First-principles data

* SrMg3PbN4 [Cm], +1.5% uniaxial strain along [001]: DFT (r2SCAN) lattice constant a 12.30 Å, lattice constant b 3.491 Å, lattice constant c 8.729 Å, density 5.295 g/cm³, mean distance to the nearest neighbour 2.154 Å, shortest distance from N to its first shell of neighbours 2.043 Å
* CuGaTeS [Cc], -2% biaxial strain in the (001) plane: hybrid DFT (HSE06) lattice constant a 7.913 Å, lattice constant b 7.916 Å, lattice constant c 6.907 Å, density 5.405 g/cm³, mean distance to the nearest neighbour 2.376 Å, shortest distance from Cu to its first shell of neighbours 2.307 Å
* Sr₂CuZn₂Sb₃ [P6₃/mmc], at 1.5 GPa: DFT (r2SCAN) lattice constant a 4.485 Å, lattice constant c 23.98 Å, density 5.842 g/cm³, mean distance to the nearest neighbour 2.818 Å, shortest distance from Zn to its first shell of neighbours 2.689 Å, longest distance from Zn to its first shell of neighbours 2.767 Å
* ordered Cd₀.₄Hg₀.₄Zn₀.₂Se [I4̄m2], +2% uniaxial strain along [001]: hybrid DFT (HSE06) lattice constant a 4.245 Å, lattice constant c 31.15 Å, density 6.426 g/cm³, mean distance to the nearest neighbour 2.617 Å, shortest distance from Zn to its first shell of neighbours 2.510 Å, longest distance from Zn to its first shell of neighbours 2.510 Å
* ordered Hg₀.₂₅Zn₀.₇₅S₀.₂₅Se₀.₇₅ [Cm], -1.2% biaxial strain in the (001) plane: DFT (r2SCAN) lattice constant a 13.26 Å, lattice constant b 3.976 Å, lattice constant c 7.116 Å, density 5.966 g/cm³, mean distance to the nearest neighbour 2.414 Å, shortest distance from Zn to its first shell of neighbours 2.331 Å
* Fe₆GaGe [P4/mmm], +3% biaxial strain in the (001) plane: DFT-PBEsol lattice constant a 3.701 Å, lattice constant c 6.859 Å, density 8.440 g/cm³, mean distance to the nearest neighbour 2.521 Å, shortest distance from Fe to its first shell of neighbours 2.519 Å, longest distance from Fe to its first shell of neighbours 2.617 Å
* Au₅Ag [P6̄2m]: DFT-PBEsol lattice constant a 4.952 Å, lattice constant c 4.784 Å, density 17.86 g/cm³, mean distance to the nearest neighbour 2.858 Å
* CdHgZnTe₃ [I4mm], at 1 GPa: DFT (r2SCAN) lattice constant a 4.196 Å, lattice constant c 17.97 Å, density 7.993 g/cm³, mean distance to the nearest neighbour 2.909 Å, mean distance from the Cd site to its 6 nearest neighbours 2.986 Å
* MgZnGa2Al2O8 [Imm2]: hybrid DFT (HSE06) lattice constant a 5.768 Å, lattice constant b 5.847 Å, lattice constant c 8.235 Å, density 4.916 g/cm³, mean distance to the nearest neighbour 1.934 Å, shortest distance from Mg to its first shell of neighbours 1.950 Å
* Pd₈CuAuIn₆ [I4/mmm]: DFT (r2SCAN) lattice constant a 4.631 Å, lattice constant c 25.13 Å, density 11.10 g/cm³, mean distance to the nearest neighbour 2.784 Å, shortest distance from Au to its first shell of neighbours 2.756 Å, longest distance from Au to its first shell of neighbours 3.275 Å
* KUCuS₃ [Cmcm], +1.5% uniaxial strain along [001]: DFT-PBEsol lattice constant a 3.876 Å, lattice constant b 13.81 Å, lattice constant c 10.26 Å, density 5.286 g/cm³, mean distance to the nearest neighbour 2.506 Å, shortest distance from Cu to its first shell of neighbours 2.284 Å; vs measured: KUCuS3 (Cmcm): a = 3.971 Å (single crystal, 293 K, single-crystal X-ray diffraction, on the paper's own axes)
* Cs₂Li₂RhO₄ [Immm], +1% biaxial strain in the (001) plane: DFT (r2SCAN) lattice constant a 3.550 Å, lattice constant b 6.302 Å, lattice constant c 13.23 Å, density 5.011 g/cm³, mean distance to the nearest neighbour 2.178 Å, shortest distance from Cs to its first shell of neighbours 3.154 Å
* In4PAsSb2 [Aem2], at 0.5 GPa: DFT (r2SCAN) lattice constant a 8.874 Å, lattice constant b 8.852 Å, lattice constant c 12.47 Å, density 5.484 g/cm³, mean distance to the nearest neighbour 2.648 Å, shortest distance from As to its first shell of neighbours 2.634 Å
* Ta₂RuC [P6₃/mmc], at 15 GPa: DFT (r2SCAN) lattice constant a 3.005 Å, lattice constant c 13.37 Å, density 15.09 g/cm³, mean distance to the nearest neighbour 2.287 Å, mean distance from the Ru site to its 12 nearest neighbours 2.856 Å
* LiNbO3-type ZnPbO₃: hybrid DFT (HSE06) lattice constant a 5.411 Å, lattice constant c 14.38 Å, density 8.762 g/cm³, mean distance to the nearest neighbour 2.045 Å; vs measured: a = 5.416, c = 14.332 Å (powder, synchrotron X-ray diffraction)
* Hf₂Sc₄CuAu [Pmmm]: DFT (r2SCAN) lattice constant a 3.203 Å, lattice constant b 6.405 Å, lattice constant c 8.095 Å, density 7.973 g/cm³, mean distance to the nearest neighbour 2.950 Å, shortest distance from Au to its first shell of neighbours 2.901 Å